We ran DFT (r2SCAN) on Ni$_{6}$SnSe$_{2}$ (space group I4mm) and found that its E$_{form}$ is -0.2 eV per atom. When a (001) film of LaAuIn (about 12 Å thick (on the ordered crystal's own axes), with Sr for the outermost La) is calculated with hybrid DFT (HSE06), the workfunction is 2.7 eV. When a neutral missing Al atom (next to 3 As and 1 Sb) in In$_{5}$Al$_{2}$As$_{4}$Sb$_{3}$ (space group Cm) (supercell size: 28 atoms, reference: pure elements) is calculated with DFT-LDA (remark: doubtful: it includes the strain energy of another functional's geometry), the ΔE$_{f}$ is 3.2 eV. We ran hybrid DFT (HSE06) on Ni$_{4}$Zn$_{3}$Ga (space group Pmma) and found that its density of states within about 0.4 eV of the Fermi energy is 0.268 states/eV per atom. We ran hybrid DFT (HSE06) on a neutral B-on-Al antisite in Nb$_{4}$AlB (space group P4/mcc) (24-atom simulation cell) and found that its density of states within about 0.4 eV of the Fermi energy is 0.452 states/eV per atom. We ran r2SCAN+rVV10 on a Zn substitutional on Cu in stannite Cu$_{2}$CoSnSe$_{4}$ (1 of 8 replaced) and found that its substitutional energy is -0.5 eV. When the (110) surface plane of V$_{2}$Sn (space group I4/mmm) (4.6 Å thick film) is calculated with hybrid DFT (HSE06) (remark: doubtful: it includes the strain energy of another functional's geometry), the surface formation energy is 1.5 J/m^2. When a Pb substitutional on Mg (3-fold site) in Ba$_{6}$Mg$_{7}$ (space group R$\bar{3}$m) (1 of 14 replaced) is calculated with DFT-LDA, the density of states within about 0.4 eV of the Fermi energy is 0.969 states/eV per atom. When a neutral As-on-Ga antisite (site 2 of 7) in Ga$_{7}$As$_{5}$Sb$_{2}$ (space group Cm) (supercell size: 42 atoms, reference: pure elements) is calculated with SevenNet-l3i5 (machine-learned potential), the ΔE$_{f}$ is 1.1 eV. When Fe4Pt2Pd2GaSi2Ge (space group I4mm) is calculated with DFT (PBEsol), the cell volume per atom is 13 Å3/atom. We ran hybrid DFT (HSE06) on CsLu$_{2}$Br$_{7}$ (space group Cmmm) and found that its CBM effective mass is 0.79 m_e. We ran hybrid DFT (HSE06) on Ag substituting for Bi in Ga2SnBi2 (space group I4/mmm) (1 in 10) and found that its density of states within about 0.4 eV of the Fermi energy is 0.431 states/eV per atom. We ran DFT (r2SCAN) on the (11-20) surface of LiRuO3 (space group R-3c) (7.6 Å film) and found that its surface formation energy is 1.2 J/m^2. We ran SevenNet-l3i5+D3(BJ) (machine-learned potential) on a sheet of MgSn4ZnO6 (space group Cm) (2 layers) and found that its cleaving energy is 0.3 J/m^2. We ran DFT (r2SCAN) on a neutral K interstitial in KAgRuCl6 (space group P312) (27-atom cell, from the pure elements) and found that its ΔE$_{f}$ is -3.6 eV. We ran r2SCAN+D3(BJ) on Pd$_{4}$AgSn (space group C2/m) and found that its E$_{form}$ is -0.3 eV per atom. We ran hybrid DFT (HSE06) on a Si substitutional on Ga (8-fold site) in CaRhGa$_{3}$ (space group I4mm) (1 of 15 replaced) and found that its density of states within about 0.4 eV of the Fermi energy is 0.395 states/eV per atom. When the (001) surface plane of YWN$_{3}$ (space group Cmcm) (12.0 Å thick film) is calculated with hybrid DFT (HSE06), the ⟨d$_{NN}$⟩ is 1.917 Å, the slab thickness between the outermost nuclei is 11.43 Å and the shortest nearest-neighbor distance is 1.748 Å. When the (11$\bar{2}$0) surface plane of Y$_{2}$Ni$_{2}$Se (space group R$\bar{3}$m) (7.8 Å thick film) is calculated with hybrid DFT (HSE06), the total magnetic moment per atom is 0.2 μB per atom. We ran hybrid DFT (HSE06) on a neutral As-on-In antisite in ordered In$_{0.4}$Ga$_{0.4}$Al$_{0.2}$As (space group I$\bar{4}$m2) (supercell size: 30 atoms, reference: pure elements) (remark: doubtful: it includes the strain energy of another functional's geometry) and found that its ΔE$_{f}$ is 2.1 eV. We ran DFT (r2SCAN) on Rh3Ni (space group I4/mmm) and found that its lattice parameter a is 3.738 Å and its length of lattice vector c is 7.484 Å. In experiments on bulk In3PAs2 (alloy, F-43m), the band gap is 0.7 eV (0 K, transmission edge and photoluminescence). We ran hybrid DFT (HSE06) on the (100) surface plane of In$_{3}$PAs$_{2}$ (space group I$\bar{4}$m2) (6.4 Å thick film) and found that its computed smallest direct gap is 1.593 eV. Experiment gives bulk KBiSe2 (alloy, Fm-3m) a band gap of 0.84 eV (diffuse reflectance). When the (11$\bar{2}$0) surface plane of KBiSe$_{2}$ (space group R3m) (4.2 Å thick film) is calculated with hybrid DFT (HSE06), the computed smallest direct gap is 2.937 eV. When Nb$_{3}$Mo$_{13}$ (space group Amm2) is calculated with hybrid DFT (HSE06), the density of states within about 0.4 eV of the Fermi energy is 0.417 states/eV per atom.